First-principles data

GaSb₃Se₄Te₂, point defect Sb_{Te} (q = 0) (site 2 of 2) in a sheet, 20-atom supercell by PBE (remark: doubtful) -> vacuum work function 4.78 eV
Si₄TiV (space group No. 13), (001) facet, t_film = 11.5 Å by LDA -> vacuum work function 4.89 eV
ZrN (zirconium nitride), (101̄0)-oriented film, thickness ≈ 11 Å, C substituted for the outermost N by PBEsol -> vacuum work function 4.62 eV
W3Mo2Si10 (space group C2/m), (100) surface, 8.3 Å film by PBE -> vacuum work function 4.51 eV
Ru₂TaTi, (110)-oriented film, thickness ≈ 9 Å, Ni substituted for the outermost Ru by PBE -> vacuum work function 4.04 eV
HfSi (hafnium monosilicide), (100)-oriented film, thickness ≈ 14 Å, Ti substituted for the outermost Hf by PBEsol -> vacuum work function 3.15 eV
Al₂Li₃ (space group No. 166), (101̄1) facet, t_film = 11.1 Å by optB88-vdW -> vacuum work function 3.48 eV
L12 AlFe₃, (111) facet, t_film = 10.4 Å by LDA -> vacuum work function 4.91 eV
Pd2GeSi (space group P21), (100) surface, 14.8 Å film by PBE -> vacuum work function 4.53 eV
CdSiSeTe2 (space group R3m), sheet, 1 layer by optB88-vdW (remark: doubtful) -> vacuum work function 4.74 eV
BiSbTe (space group No. 156), (112̄0) facet, t_film = 4.4 Å by PBEsol -> vacuum work function 4.29 eV
InSe₄V (space group No. 10), 2D slab, 1 ML by PBE -> vacuum work function 5.70 eV
LuS (lutetium monosulfide) (space group No. 194), (101̄0) facet, t_film = 18.8 Å by r²SCAN -> vacuum work function 3.82 eV
AsNb₂P (space group No. 44), (010) facet, t_film = 8.5 Å by RPBE -> vacuum work function 4.44 eV
TlBiSe₂ (thallium bismuth selenide) (space group No. 166), (112̄0) facet, t_film = 6.5 Å by PBEsol -> vacuum work function 4.39 eV [experiment: TlBiSe2 (R-3m): work function = 4.7 eV ((001) face, 300 K, He I photoemission with sample bias)]
CaSi (calcium monosilicide), (001)-oriented film, roughly 8 angstroms thick by PBEsol -> vacuum work function 3.43 eV
Lu2InAl2As (space group Amm2), (010) surface, 6.3 Å film by PBE+D3 -> vacuum work function 3.94 eV
BaGa₂Li₂ (space group No. 139), (100) facet, t_film = 9.9 Å by PBEsol -> vacuum work function 2.81 eV
VS₂ (vanadium disulfide) (space group No. 164), 2D slab, 3-layer by LDA -> vacuum work function 5.76 eV
fct iron platinum, (110) facet, t_film = 11.4 Å by PBE -> vacuum work function 4.91 eV
NiPdSi₂ (space group No. 26), (010) facet, t_film = 17.8 Å by LDA -> vacuum work function 4.62 eV
FeMo₂, (001)-oriented film, ~13 Å thick ({110} of the parent cubic lattice), outermost Mo replaced by W by optB86b-vdW -> vacuum work function 5.40 eV
HfO₄W (space group No. 65), (010) facet, t_film = 13.9 Å by r²SCAN -> vacuum work function 3.24 eV
TaP₂ (tantalum diphosphide) (space group No. 12), (100) facet, t_film = 15.4 Å by PBEsol -> vacuum work function 3.86 eV
rock-salt NbC (space group Fm-3m), (001) surface, 8.9 Å film by PBE -> vacuum work function 3.50 eV [experiment: NbC (Fm-3m): work function = 3.8 eV]
SiC3 (space group R3m), (11-20) surface, 7.1 Å film by PBE+D3(BJ) -> vacuum work function 4.91 eV
fcc gold, (110) facet, t_film = 13.3 Å by PBE -> vacuum work function 4.95 eV [experiment: work function = 5.37 eV (fcc, (110) face)]
MoSeTe, point defect Se_{Mo} (q = 0) in a sheet, 36-atom supercell by PBE (remark: doubtful) -> vacuum work function 4.76 eV
S₁₀Sn₄V (space group No. 12), 2D slab, 1 ML by LDA -> vacuum work function 6.22 eV
Pt2NiCuAl5 (space group P3m1), (11-20) surface, 8.1 Å film by LDA -> vacuum work function 4.77 eV
AuIn₄ (space group No. 68), (110) facet, t_film = 11.4 Å by PBEsol -> vacuum work function 3.90 eV
WCSe (space group Pmn21), sheet, 1 layer by PBE+D3(BJ) -> vacuum work function 4.38 eV